crystal & symmetry & system & method & remark & result & measured \\
\hline
Sr$_2$SeBr$_2$ & - & nanosheet & HSE06 & - & calculated widest DOS gap near the Fermi level E$_F$ 4.484 eV; calculated E$_{gap}$ (HOMO-LUMO) 4.484 eV & - \\
beta-magnesium molybdate & - & - & HSE06 & - & calculated widest DOS gap near the Fermi level E$_F$ 5.393 eV; calculated E$_{gap}$ (HOMO-LUMO) 5.393 eV & band gap 4.97 eV (single crystal, optical absorption edge) \\
orthorhombic Ru$_3$Co$_3$Rh$_2$ & Pmm2, orthorhombic & - & r2SCAN & - & volume 12.7 Å3/atom & - \\
monoclinic Pb$_4$SnSSe$_4$ & C2/m, monoclinic & (110) surface, slab thickness = 8.1 Å & LDA & - & E$_{vac}$ − E$_{VBM}$ 4.88 eV & - \\
cubic BaZrO3 & Pm-3m & Si substituting for O, 4.17% Si & PBEsol & - & calculated widest DOS gap near the Fermi level E$_F$ 1.410 eV; calculated E$_{gap}$ (HOMO-LUMO) 0.364 eV & undoped BaZrO3 (cubic perovskite, Pm-3m): band gap 5.3 eV \\
orthorhombic MgCdS$_2$ & Pmmn, orthorhombic & (010) surface, slab thickness = 15.9 Å & PET-OMat-S (machine-learned potential) & - & specific surface energy 0.31 J/m² & - \\
tetragonal AgIn$_4$ & I4/mmm, tetragonal & (110) surface, slab thickness = 9.3 Å & HSE06 & - & calculated band gap 0.00 eV & - \\
monoclinic Ga$_6$NSb$_3$As$_2$ & Pm, monoclinic & - & SOGGA & - & D(E) averaged from about 0.4 eV below to about 0.4 eV above E$_F$ 0.160 states/eV per atom & - \\
orthorhombic Mn$_3$Al$_3$SiGe$_2$ & Fmm2, orthorhombic & - & TM & doubtful & direction-averaged hole mass m$_h$ (harmonic mean) 1.047 m₀ & - \\
rhombohedral LaHCl$_2$ & R3m, rhombohedral & - & rVV10 & - & compression modulus 30 GPa & - \\
BiSb$_2$GaSe$_6$ & - & Zn$_\text{Ga}$ defect in a sheet, substituted fraction x = 1/4 & r2SCAN & doubtful & workfunction 5.63 eV & - \\
monoclinic HfNb$_2$Te$_6$ & C2/m, monoclinic & - & vdW-DF3-opt1 & doubtful: it includes the strain energy of another functional's geometry & formation energy from the elements -0.54 eV per atom & - \\
monoclinic LaPtGe$_2$ & P2$_1$/m, monoclinic & - & PBEsol & - & D(E) averaged from about 0.4 eV below to about 0.4 eV above E$_F$ 0.388 states/eV per atom & - \\
SmRhO3 & Pnma & (100) surface, 8.6 Å film & PBEsol & - & workfunction 4.53 eV & - \\
Li2SiO3 & Cmc21 & (110) surface, 9.3 Å film & r2SCAN & - & nearest-neighbor distance averaged over all atoms 1.695 Å; extent of the slab's atomic coordinates along the surface normal 9.254 Å; minimum atomic pair distance r$_{min}$ 1.566 Å & - \\
Pd4BiP & Cm & - & HISS & - & D(E) averaged from about 0.4 eV below to about 0.4 eV above E$_F$ 0.253 states/eV per atom & - \\
tetragonal CaHfIr & P4/nmm, tetragonal & Ti$_\text{Hf}$ defect, substituted fraction x = 1/8 & LDA & - & D(E) averaged from about 0.4 eV below to about 0.4 eV above E$_F$ 0.895 states/eV per atom & - \\
orthorhombic ZrCoSi$_2$ & Immm, orthorhombic & vanadium substitutional on Zr (14-fold site), substituted fraction x = 1/8 & HSE06 & - & D(E) averaged from about 0.4 eV below to about 0.4 eV above E$_F$ 0.264 states/eV per atom; DOS spin polarization near E$_F$ -0.92 %; total magnetization of the cell 2.278 μB; highest spin moment of any atom 2.502 μB & - \\
monoclinic Zn$_4$SSe$_3$ & Cm, monoclinic & (010) surface, slab thickness = 5.9 Å & BEEF-vdW & - & electron affinity 4.00 eV & - \\
Ta4Ga2N & Pbam & neutral Ta vacancy (15-fold site), 28-atom cell, from the pure elements & vdW-DF-C09 & doubtful: it includes the strain energy of another functional's geometry & defect formation energy 2.76 eV & - \\
monoclinic germanium dioxide (GeO$_2$) & C2/m, monoclinic & - & HISS & - & calculated minimum direct band gap 5.662 eV & GeO2 (rutile, P42/mnm): band gap 4.68 eV (10 K, optical absorption) \\
monoclinic Pb$_4$SSe$_3$ & P2$_1$/m, monoclinic & - & r2SCAN & - & volume 28.8 Å3/atom & - \\
hexagonal Zr$_5$FeSb$_3$ & P6$_3$/mcm, hexagonal & Sn$_\text{Sb}$ defect, substituted fraction x = 1/12 & PBEsol+DMFT & - & largest long-lived d-shell local moment in the paramagnetic state 1.306 μB; highest instantaneous on-site magnetic moment of the d electrons 2.076 μB & - \\
cubic Zn$_4$SeTe$_3$ & P$\bar{4}$3m, cubic & Al$_\text{Zn}$ defect, substituted fraction x = 1/16 & SOGGA & - & calculated widest DOS gap near the Fermi level E$_F$ 0.920 eV; calculated E$_{gap}$ (HOMO-LUMO) 0.000 eV & - \\